Task: estimate the r2SCAN+D3(BJ)-ATM result for Ba3Sc2Cu2O5S2 [I4/mmm] (-2.25% uniaxial strain along [001]) (remark: without LO-TO splitting).
Answer: highest-frequency Γ mode without LO–TO splitting 736 1/cm

Q: What does PET-OMat-S (machine-learned potential) give for Pb2TiSe2S2 [Fmm2] (remark: without LO-TO splitting)?
A: The highest-frequency Γ mode without LO–TO splitting is 420 1/cm.

Task: estimate the r2SCAN result for Rb2BiSbO4 [C2] (-1.5% uniaxial strain along [100]) (remark: without LO-TO splitting).
Answer: highest-frequency Γ mode without LO–TO splitting 613 1/cm

Q: What does r2SCAN give for Ag2CdGeS4 [I-42m] (remark: without LO-TO splitting)?
A: The highest-frequency Γ mode without LO–TO splitting is 372 1/cm.

Q: What does PBEsol give for Sc2NbZn [P4/mmm] (-2.4% biaxial strain in the (100) plane) (remark: without LO-TO splitting)?
A: The highest-frequency Γ mode without LO–TO splitting is 243 1/cm.

Task: estimate the PBEsol result for LaY2LuO6 [P3m1] (-1% biaxial strain in the (0001) plane) (remark: without LO-TO splitting).
Answer: highest-frequency Γ mode without LO–TO splitting 544 1/cm

In experiments on unstrained CdGa2Se4 (I-4), the highest zone-centre phonon is 257 cm⁻¹ (single crystal, room-temperature Raman).
Q: What does PET-OMat-S (machine-learned potential) give for cadmium selenogallate (CdGa2Se4) [P-42m] (on the lattice of MgGa2Se4) (remark: without LO-TO splitting)?
A: The highest-frequency Γ mode without LO–TO splitting is 258 1/cm.

Q: What does PBEsol give for Hg4S2SeTe [R3m] (remark: without LO-TO splitting)?
A: The highest-frequency Γ mode without LO–TO splitting is 267 1/cm.

Q: What does r2SCAN give for MgMoN2 [P6_3/mmc] (-2% uniaxial strain along [0001]) (remark: without LO-TO splitting)?
A: The highest-frequency Γ mode without LO–TO splitting is 812 1/cm.

Q: What does PET-OMat-S (machine-learned potential) give for Y3Pd2Al [P4/mmm] (remark: without LO-TO splitting)?
A: The highest-frequency Γ mode without LO–TO splitting is 231 1/cm.

Q: What does PET-OMat-S (machine-learned potential) give for InCuSb [F-43m] (remark: without LO-TO splitting)?
A: The highest-frequency Γ mode without LO–TO splitting is 115 1/cm.

Task: estimate the r2SCAN result for Ga4NP2Sb [R3m] (remark: without LO-TO splitting).
Answer: highest-frequency Γ mode without LO–TO splitting 616 1/cm

Task: estimate the PBEsol result for TiHf2NbC2 [Pm] (remark: without LO-TO splitting).
Answer: highest-frequency Γ mode without LO–TO splitting 665 1/cm

Q: What does rVV10 give for PbCdSe2 [R3m] (on the lattice of PbHgSe2) (remark: without LO-TO splitting)?
A: The highest-frequency Γ mode without LO–TO splitting is 166 1/cm.

Q: What does PBEsol give for HfSn2GeO8 [C2/m] (remark: without LO-TO splitting)?
A: The highest-frequency Γ mode without LO–TO splitting is 766 1/cm.

Task: estimate the r2SCAN result for TiGe [Cmcm] (remark: without LO-TO splitting).
Answer: highest-frequency Γ mode without LO–TO splitting 302 1/cm